First-principles data

BSi2As in #122, P = 3 GPa
functional: vdW-DF3-opt2
remark: without LO-TO splitting
top optical phonon: 755 cm-1

BaLa2Se3 in P-3m1
functional: optB86b-vdW
density of states within about 0.2 eV of the Fermi level: 0.483 states/eV per atom

Mo2ZrSiC4 in #156, (10-10) in-plane biaxial strain of +0.5%
functional: PET-OMat-S (machine-learned potential)
lowest optical phonon at the zone centre (negative if imaginary): 87.88 cm⁻¹

CaHgO2 in P63/mmc
functional: LAK
volume: 17.8 Å³/atom

AgLiAsCl6 in #5
functional: DFT-PBEsol
remark: without LO-TO splitting
top optical phonon: 327 cm-1

CaAg2GeCl6 in #146
functional: DFT (r2SCAN)
energy of formation: -1.31 eV/atom

ZnSnTe2 in #160, P = 1 GPa
functional: N12-SX
computed band gap: 0.51 eV

AlFePtTi in #119
functional: DFT (r2SCAN)
net moment: 0.25 μB/atom

AuLaS2 in #11, under uniaxial strain of +2.4% in the [100] direction
functional: HSEsol
computed smallest direct gap: 2.253 eV

rock-salt tantalum monocarbide in #225, (110) in-plane biaxial strain of +0.8%
functional: HSE03+SOC
volume: 11.1 Å³/atom
experimental value: unstrained TaC (Fm-3m): volume 11.04 Å³/atom (diffraction)

BiAlScLiO6 in #146
functional: GW (G0W0@HSE06)
computed band gap: 3.60 eV

AuGeSb in #198
functional: DFT (r2SCAN)
volume: 22.3 Å³/atom

SnCu4SiS6 in #8, -3.6% (001) biaxial strain, out-of-plane dimension fixed
functional: GW (G0W0@PBEsol)
computed band gap: 1.03 eV
experimental value: unstrained Cu2Sn0.5Si0.5S3 (alloy, Cc): band gap 1.4 eV

RuO2 (ruthenium oxide) in #136, shear strain of +3.38% between the [100] and [001] directions
functional: PBEsol+DMFT
computed band gap: 0.00 eV
experimental value: unstrained RuO2 (P42/mnm): band gap 0 eV (a metal, no gap)

In2C3N6 in #12
functional: HLE17
mean electron mass: 0.63 m_e

SnHgSr in #186, under uniaxial strain of -2% in the [0001] direction
functional: PET-MAD-S 1.6 (machine-learned potential)
volume: 28.9 Å³/atom

Ni4N in Pm-3m
functional: MS-B86bl
volume: 10.2 Å³/atom

Ge3Sn2Se4Te in #160
functional: DFT-PBEsol
volume: 24.4 Å³/atom

Ga2Sc2AlN5 in R3m, at 6 GPa
functional: DFT-PBEsol
static permittivity: 41.3

B8P5Sb3 in Pm
functional: DFT-PBEsol
shear modulus (Hill average): 123.7 GPa
Young's modulus (Hill average): 286.7 GPa
Poisson's ratio (Hill average): 0.159
Vickers hardness (empirical estimate): 18.68 GPa
longitudinal speed of sound in a polycrystal: 8.141 km/s
transverse speed of sound in a polycrystal: 5.185 km/s

GaTi5 in #65
functional: DFT-PBEsol
density of states within about 0.2 eV of the Fermi level: 1.247 states/eV per atom
shear modulus (Hill average): 47.45 GPa
Young's modulus (Hill average): 126.0 GPa
Poisson's ratio (Hill average): 0.328
longitudinal speed of sound in a polycrystal: 5.896 km/s
transverse speed of sound in a polycrystal: 2.983 km/s

SnCu2MgTe3Se in #8
functional: DFT (r2SCAN)
hole mass (harmonic mean over directions): 0.176 m_e

Lu2Cl3I3 in #174
functional: DFT (LDA)
remark: doubtful
mean electron mass: 0.70 m_e

Ba4Zn4SiGePb2 in #44
functional: SG4
energy of formation: -0.38 eV/atom